| compound | symmetry | system | theory | remark | result | lab value |
|---|---|---|---|---|---|---|
| zinc-blende ScN | F-43m | - | PBE | doubtful: it includes the strain energy of another functional's geometry | enthalpy of formation -1.64 eV atom⁻¹ | ScN (Fm-3m): formation enthalpy -285 kJ/mol, or -1.48 eV/atom (298 K) |
| InBi(110) slab | F-43m | 4.8 Å thin film | PBE | - | mean distance to the closest neighbouring atom 2.929 Å; film thickness (nucleus to nucleus) 3.111 Å; minimum interatomic distance 2.929 Å | - |
| TaNbN2 | P-3m1 | B_i×, simulation box of 32 atoms | optB88-vdW | - | electronic density of states near the Fermi level (within about 0.4 eV) 0.205 states/eV per atom | - |
| PdNiGe2 | Pmc21 | (010) surface, 5.9 Å film | r2SCAN | - | vacuum work function 4.22 eV | - |
| Y | - | thin film exposing the (0001) face, approximately 11 Å thick, with La on the outermost Y sites | PBE | - | electronic density of states near the Fermi level (within about 0.2 eV) 1.746 states/eV per atom | - |
| Cd4SeTe3 | R3m | - | r2SCAN | - | computed largest energy gap near the Fermi level 0.845 eV; computed HOMO-LUMO energy gap ΔEHL 0.845 eV | - |
| PbS(11-20) slab | P6_3mc | 8.2 Å thin film | PBEsol | - | ionization potential 4.49 eV | PbS (Fm-3m): ionisation energy 5 eV (photoemission threshold) |
| SrCaOsH6 | F-43m | - | PBEsol | - | computed largest energy gap near the Fermi level 2.494 eV; computed HOMO-LUMO energy gap ΔEHL 2.494 eV | - |
| Ni4Co3Pt | P4/mmm | Cu_Ni (next to 4 Co, 4 Ni and 4 Pt), 6.25% Cu substitution | PBEsol | - | lattice parameter along the a axis 2.523 Å; c-axis length 14.01 Å; average bond length at the dopant site (12 nearest neighbors) 2.546 Å; change in average atomic volume 0.273 % | - |
| HfZrTiN3 | P3m1 | S substituting for N (next to 3 Hf and 3 Zr), 8.33% S | PBEsol | - | lattice parameter along the a axis 3.178 Å; c-axis length 7.744 Å; average bond length at the dopant site (6 nearest neighbors) 2.426 Å; change in average atomic volume 4.018 % | - |
| L12 Cu3Pd | Pm-3m | - | PBE | - | volume 12.8 A^3/atom | volume 12.56 Å³/atom (diffraction) |
| Zr2Ga(101) slab | I4/mcm | 10.5 Å thin film | PBEsol | - | γ_surf 1.88 J/m^2 | - |
| beta-CsCrCl3 | - | - | HSE06 | not the ground state | computed Eg 2.81 eV | - |
| HgZnS2(11-20) slab | P3m1 | 8.0 Å thin film | PET-OMat-S (machine-learned potential) | - | γ_surf 0.17 J/m^2 | - |
| CoPdNi(11-20) slab | P3m1 | 6.5 Å thin film | vdW-DF2 | - | vacuum work function 4.52 eV | - |
| In4Ga4Se5S3 | - | isolated sheet | PBE | doubtful | ionization potential 6.01 eV | - |
| WGeSi(110) slab | I4mm | 9.3 Å thin film | PBE | - | γ_surf 1.93 J/m^2 | - |
| NbMo3Se8 | Imm2 | Bi substituting for Mo (site 2 of 2), 1 in 6 | SevenNet-l3i5 (machine-learned potential) | doubtful: it includes the strain energy of another functional's geometry | substitution energy E_sub 3.56 eV | - |
| Ba3Mg2ZnB3O9F3 | R3 | - | LDA+U | - | energy of mixing ΔE_mix (reference states: BaZnBO3F and BaMgBO3F, both in space group P-6) 1.240 meV atom⁻¹ | - |
| GaAlN2 | P3m1 | Al_Ga×, (0001)-oriented, in-plane biaxial strain of -2%, supercell size 36 atoms | PBEsol | - | computed largest energy gap near the Fermi level 3.000 eV; computed HOMO-LUMO energy gap ΔEHL 3.000 eV | - |
| cubic AlN | F-43m | Cd_Al, substitution level 1/16 | HSE06 | - | computed largest energy gap near the Fermi level 3.915 eV; computed HOMO-LUMO energy gap ΔEHL 0.000 eV; M_tot per cell 1 μ_B; largest local magnetic moment (spin contribution) 0.134 μ_B | undoped AlN (zincblende, F-43m): band gap 5.34 eV |
| PtRu2GaAl2(100) slab | Cmmm | 6.4 Å thin film | PBE | - | mean distance to the closest neighbouring atom 2.592 Å; film thickness (nucleus to nucleus) 4.620 Å; minimum interatomic distance 2.573 Å | - |
| Mo2C(010) slab | Pbcn | 9.0 Å thin film | LDA (VWN) | doubtful: it includes the strain energy of another functional's geometry | γ_surf 3.53 J/m^2 | - |
| Pt2SSe2Te | Pm | - | rev-vdW-DF2 | - | electronic density of states near the Fermi level (within about 0.4 eV) 0.286 states/eV per atom | - |
| Al2InGa3Sb6(010) slab | Cm | 19.7 Å thin film | r2SCAN | - | mean distance to the closest neighbouring atom 2.667 Å; film thickness (nucleus to nucleus) 18.49 Å; minimum interatomic distance 2.632 Å | - |
| BiSbSTe2 | R3m | - | HSE03 | - | computed Eg 0.62 eV | - |
| Ga5AlAs6 | R3 | V_As× (site 4 of 4), simulation box of 48 atoms | HSE06+D3(BJ) | doubtful: the k-mesh, or the interpolation on it, may be too coarse | M_tot per cell 1 μ_B; largest local magnetic moment (spin contribution) 0.049 μ_B | - |
| HfRuTiN3(010) slab | Imm2 | 8.3 Å thin film | rev-vdW-DF2 | - | electron affinity (EA) 3.84 eV | - |
| ZrNCl | R-3m | sheet, 1 layer | rev-vdW-DF2 | - | electron affinity (EA) 4.96 eV | - |
| SnSi3O8 | C2 | - | PBEsol | - | lattice parameter along the a axis 7.215 Å; cell length b 7.177 Å; c-axis length 7.232 Å; ρ 2.935 g/cm³; mean distance to the closest neighbouring atom 1.652 Å; average distance d_avg from Sn to the 4 nearest atoms 1.944 Å | - |
| HfC | I4/mmm | P_C, 25% P doping, +1% biaxial strain in the (001) plane | PBEsol | - | electronic density of states near the Fermi level (within about 0.4 eV) 0.204 states/eV per atom | - |
| SiO2(100) slab | P2_1 | 4.4 Å thin film | HSE06@PBE | - | ionization potential 9.72 eV | SiO2 (amorphous): ionisation energy 9.4 eV |